{"compound": "trigonal Ca3STe2", "space_group": "No. 164", "system": "on the lattice of Sr3STe2", "method": "mTASK", "theoretical E_g [eV]": 3.52}
{"compound": "monoclinic La6As2SbBi3", "space_group": "No. 12", "method": "PBEsol", "E_form [eV/atom]": -1.23}
{"compound": "tetragonal AlGa2InSb4", "space_group": "No. 82", "system": "+1% uniaxial strain along [110]", "method": "HSE06", "cell volume per atom [Å³/atom]": 30.6}
{"compound": "orthorhombic SrO2", "space_group": "No. 71", "method": "optB88-vdW", "cell volume per atom [Å³/atom]": 15.4, "expt.": "SrO2 (I4/mmm): volume = 13.76 Å³/atom (diffraction)"}
{"compound": "orthorhombic Cu2Rb2SSe", "space_group": "No. 38", "method": "TASK", "remark": "doubtful", "directionally averaged hole effective mass (harmonic mean) [m0]": 0.714}
{"compound": "monoclinic TlRb5C2O6F2", "space_group": "No. 6", "method": "HSE06", "theoretical direct band gap [eV]": 5.219}
{"compound": "spinel In2CdO4", "system": "-0.5% uniaxial strain along [001]", "method": "r²SCAN+D4", "strain-induced change in total energy [meV per atom]": 0.090, "uniaxial normal stress (compression negative) [GPa]": -0.415}
{"compound": "orthorhombic Al2InP3", "space_group": "No. 71", "method": "GFN1-xTB (tight binding)", "frequency of the lowest Γ-point optical mode (negative values denote imaginary frequencies) [cm^-1]": 93.09}
{"compound": "monoclinic SiS2F5", "space_group": "No. 12", "method": "rVV10", "cell volume per atom [Å³/atom]": 14.7}
{"compound": "double perovskite ErBa2SbO6", "method": "WC", "theoretical E_g [eV]": 0.00}
{"compound": "monoclinic HgSb2Se2Cl2", "space_group": "No. 12", "method": "PET-OMAD-S+D3(BJ) (machine-learned potential)", "compression modulus [GPa]": 31}
{"compound": "cubic IrNbTaTi", "space_group": "No. 216", "method": "SevenNet-0 (machine-learned potential)", "polycrystalline longitudinal sound velocity [km s⁻¹]": 4.569, "polycrystalline transverse sound velocity [km s⁻¹]": 1.361, "elastic Debye temperature θ_D [K]": 181.2}
{"compound": "Ta2Si", "space_group": "I4/mcm", "method": "vdW-DF3-opt2", "remark": "without LO-TO splitting", "maximum zone-center phonon frequency (no LO-TO splitting) [cm^-1]": 431}
{"compound": "rhombohedral Li2KAs", "space_group": "No. 160", "system": "on the lattice of KLi2P", "method": "HSE06", "theoretical direct band gap [eV]": 0.854}
{"compound": "triclinic Ti3Te4S2", "space_group": "No. 1", "method": "HSE06+D3(BJ)", "cell volume per atom [Å³/atom]": 23.2}
{"compound": "cubic NiMnTaTi", "space_group": "No. 216", "system": "+0.5% biaxial strain in the (001) plane", "method": "PET-MAD-S 1.6 (machine-learned potential)", "remark": "without LO-TO splitting", "maximum zone-center phonon frequency (no LO-TO splitting) [cm^-1]": 258}